CaFe2PAs (space group I4mm) was studied in PET-OMat-S (machine-learned potential), where its shear modulus (VRH average) equals 61.49 GPa, its Hill-averaged Young's modulus equals 147.5 GPa, its c11 equals 214.9 GPa, its c12 equals 62.99 GPa, its c13 equals 49.17 GPa and its c33 equals 78.47 GPa.
CoFe₂Mo₃B₃ (space group Amm2) was studied in MACE-MPA-0 (machine-learned potential), where its shear modulus (VRH average) equals 119.6 GPa, its Hill-averaged Young's modulus equals 315.3 GPa, its Γ-point frequency of the computational cell's topmost phonon branch equals 507.0 cm^-1, its enthalpy of mixing ΔH_mix from the P6̄2m end members MoFeB and MoCoB equals -0.617 meV atom⁻¹, its ν_VRH equals 0.318 and its longitudinal acoustic velocity (polycrystalline average) equals 7.101 km/s.
Within PET-OMAD-S (machine-learned potential), B₄SbAs₃ (space group P4̄3m) is found to have a shear modulus (VRH average) of 95.11 GPa, a Hill-averaged Young's modulus of 226.5 GPa, an enthalpy of mixing ΔH_mix from the F4̄3m end members BSb and BAs of 44.39 meV atom⁻¹, a ν_VRH of 0.191, a Vickers hardness (empirical model) of 14.36 GPa and a longitudinal acoustic velocity (polycrystalline average) of 6.707 km/s.
BiSbSe₃ (space group R3m) was studied in PET-OMat-S+D3(BJ) (machine-learned potential), where its shear modulus (VRH average) equals 19.35 GPa, its Hill-averaged Young's modulus equals 49.84 GPa, its c11 equals 76.98 GPa, its c12 equals 24.88 GPa, its c13 equals 26.59 GPa and its c33 equals 49.67 GPa.
Within DFT (PBE), zinc-blende GaSb (space group F-43m) is found to have a shear modulus (VRH average) of 25.73 GPa, a Hill-averaged Young's modulus of 64.53 GPa, a c11 of 70.08 GPa, a c12 of 30.54 GPa, a c44 of 30.69 GPa and a ν_VRH of 0.254. In experiments on GaSb (F-43m), the shear modulus is 34.2 GPa (isotropic average of measured elastic constants), the Young's modulus is 88 GPa (zincblende, isotropic polycrystal average), the C11 is 88.3 GPa (zincblende, 300 K), the C12 is 41.2 GPa (single crystal, 298 K, adiabatic), the C44 is 42 GPa (single crystal) and the Poisson's ratio is 0.31 (zincblende).
Within SevenNet-0 (machine-learned potential), AlScO₃ (space group R3c) is found to have a shear modulus (VRH average) of 94.50 GPa, a Hill-averaged Young's modulus of 242.1 GPa, a c11 of 352.6 GPa, a c12 of 160.8 GPa, a c13 of 106.5 GPa and a c33 of 247.5 GPa. In experiments on AlScO3 (perovskite, Pnma), the shear modulus is 140 GPa (isotropic aggregate).
Within PET-OMat-S (machine-learned potential), Ni₂Fe₂AsP (space group R3̄m) is found to have a shear modulus (VRH average) of 63.13 GPa, a Hill-averaged Young's modulus of 168.7 GPa, a c11 of 243.8 GPa, a c12 of 141.2 GPa, a c13 of 126.1 GPa and a c33 of 271.5 GPa.
Within DFT (PBEsol), In₆AsSb₅ (space group P3m1) is found to have a shear modulus (VRH average) of 20.79 GPa, a Hill-averaged Young's modulus of 53.91 GPa, a c11 of 75.90 GPa, a c12 of 30.56 GPa and a c13 of 25.80 GPa.
PdPtSi₂ (space group Pmn2₁) was studied in PET-OMat-S (machine-learned potential), where its shear modulus (VRH average) equals 64.88 GPa and its Hill-averaged Young's modulus equals 171.1 GPa.
Within PET-OMat-S (machine-learned potential), Al₄PAs₂Sb (space group Cmmm) is found to have a shear modulus (VRH average) of 32.14 GPa, a Hill-averaged Young's modulus of 84.52 GPa, a Γ-point frequency of the computational cell's topmost phonon branch of 316.2 cm^-1, a ν_VRH of 0.315, a longitudinal acoustic velocity (polycrystalline average) of 5.188 km/s and a speed of sound (shear waves, polycrystal) of 2.696 km/s.
GeSe (space group R3m) was studied in rVV10, where its shear modulus (VRH average) equals 22.24 GPa, its Hill-averaged Young's modulus equals 55.74 GPa, its c11 equals 91.59 GPa, its c12 equals 26.28 GPa, its c13 equals 24.52 GPa and its c33 equals 37.62 GPa.
Within Stillinger-Weber (force field), Cd₆TeSSe₄ (space group Cm) is found to have a shear modulus (VRH average) of 29.87 GPa, a Hill-averaged Young's modulus of 75.30 GPa, a Γ-point frequency of the computational cell's topmost phonon branch of 351.9 cm^-1, an enthalpy of mixing ΔH_mix from the Cmc21 end members Cd₃SSe₂ and Cd₃TeSe₂ of 2.277 meV atom⁻¹, a ν_VRH of 0.260 and a longitudinal acoustic velocity (polycrystalline average) of 4.038 km/s.
Within PET-MAD-S 1.6 (machine-learned potential), Ge₃C (space group P3m1) is found to have a shear modulus (VRH average) of 59.06 GPa, a Hill-averaged Young's modulus of 146.5 GPa, a c11 of 163.2 GPa, a c12 of 49.37 GPa, a c13 of 49.02 GPa and a c33 of 237.1 GPa.
AlIn5N6 (space group P31m) was studied in MACE-MPA-0 (machine-learned potential), where its shear modulus (VRH average) equals 58.66 GPa, its Hill-averaged Young's modulus equals 151.9 GPa, its enthalpy of mixing ΔH_mix from the P63mc end members InN and AlN equals 16.32 meV atom⁻¹, its ν_VRH equals 0.295, its Vickers hardness (empirical model) equals 8.857 GPa and its longitudinal acoustic velocity (polycrystalline average) equals 5.657 km/s.
SnSiGe₂ (space group P4̄m2) was studied in GFN1-xTB (tight binding), where its shear modulus (VRH average) equals 27.28 GPa, its Hill-averaged Young's modulus equals 72.73 GPa, its enthalpy of mixing ΔH_mix from the F4̄3m end members SiGe and SnGe equals -32.10 meV atom⁻¹, its ν_VRH equals 0.333, its longitudinal acoustic velocity (polycrystalline average) equals 4.761 km/s and its speed of sound (shear waves, polycrystal) equals 2.383 km/s.
Within PET-OMat-S (machine-learned potential), Al₆As₅P (space group Cm) is found to have a shear modulus (VRH average) of 40.86 GPa, a Hill-averaged Young's modulus of 102.6 GPa, a Γ-point frequency of the computational cell's topmost phonon branch of 396.9 cm^-1, an enthalpy of mixing ΔH_mix from the F4̄3m end members AlP and AlAs of 2.433 meV atom⁻¹, a ν_VRH of 0.255 and a Vickers hardness (empirical model) of 6.169 GPa.
Within DFT (PBEsol), SnHfO₄ (space group Pmn2₁) is found to have a shear modulus (VRH average) of 95.73 GPa, a Hill-averaged Young's modulus of 248.7 GPa, a ν_VRH of 0.299, a longitudinal acoustic velocity (polycrystalline average) of 6.416 km/s, a speed of sound (shear waves, polycrystal) of 3.438 km/s and a Debye characteristic temperature from elastic data of 494.6 K.
MnFeGe4 (space group I422) was studied in PET-OMat-S (machine-learned potential), where its shear modulus (VRH average) equals 69.82 GPa, its Hill-averaged Young's modulus equals 171.5 GPa, its c11 equals 217.1 GPa, its c12 equals 34.26 GPa, its c13 equals 51.66 GPa and its c33 equals 239.9 GPa.
Within PBE+D3, zinc-blende CdSe (space group F4̄3m) is found to have a shear modulus (VRH average) of 13.90 GPa, a Hill-averaged Young's modulus of 38.18 GPa, a c11 of 60.47 GPa, a c12 of 45.27 GPa, a c44 of 20.81 GPa and a ν_VRH of 0.374. Measurements on CdSe (F-43m) find a Young's modulus of 53 GPa (film, on GaSb (211)B substrate, nanoindentation). Measurements on CdSe (P63mc) find a shear modulus of 15.3 GPa and a Poisson's ratio of 0.37.
Within DFT (PBEsol), SnSi5N8 (space group Pm) is found to have a shear modulus (VRH average) of 88.11 GPa, a Hill-averaged Young's modulus of 227.9 GPa, a ν_VRH of 0.293 and a Vickers hardness (empirical model) of 13.30 GPa.
Within PET-OMat-S (machine-learned potential), B3 ZnO is found to have a shear modulus (VRH average) of 41.21 GPa, a Hill-averaged Young's modulus of 111.7 GPa, a c11 of 156.9 GPa, a c12 of 113.7 GPa and a c44 of 63.39 GPa. As measured, ZnO (P63mc) has a Young's modulus of 123 GPa (298 K, isotropic average from single-crystal elastic constants). As measured, ZnO (wurtzite, P63mc) has a shear modulus of 45 GPa.
Within MACE-MPA-0 (machine-learned potential), Sn2Si7Ge (space group Cm) is found to have a shear modulus (VRH average) of 33.55 GPa, a Hill-averaged Young's modulus of 87.71 GPa, a Γ-point frequency of the computational cell's topmost phonon branch of 415.1 cm^-1, an enthalpy of mixing ΔH_mix from the C2/m end members SnGe₄ and SnSi₄ of 9.036 meV atom⁻¹, a ν_VRH of 0.307 and a Vickers hardness (empirical model) of 5.067 GPa.
Within r²SCAN+D3(BJ), AlInPAs (space group P3m1) is found to have a shear modulus (VRH average) of 37.56 GPa, a Hill-averaged Young's modulus of 96.29 GPa, a c11 of 126.2 GPa, a c12 of 51.07 GPa, a c13 of 38.17 GPa and a c33 of 155.5 GPa.
Within SevenNet-l3i5 (machine-learned potential), Al₂GaIn₅P₈ (space group Fmm2) is found to have a shear modulus (VRH average) of 37.87 GPa, a Hill-averaged Young's modulus of 94.78 GPa, a Γ-point frequency of the computational cell's topmost phonon branch of 411.2 cm^-1, an enthalpy of mixing ΔH_mix from the I4̄2m end members In₃AlP₄ and Ga₃AlP₄ of 6.142 meV atom⁻¹, a ν_VRH of 0.252 and a Vickers hardness (empirical model) of 5.718 GPa.